First-principles data

Measurements on CaS (Fm-3m) find a highest zone-centre phonon of 232 cm⁻¹ (infrared spectroscopy). Calculations on rock-salt CaS with DFT (PBEsol) (remark: without LO-TO splitting) yield a top zone-centre optical mode of 230 cm^-1.
Calculations on Au1 Ga1 Li2 (F-43m) (at p = 10 GPa) with PET-OMAD-S (machine-learned potential) (remark: without LO-TO splitting) yield a top zone-centre optical mode of 460 cm^-1.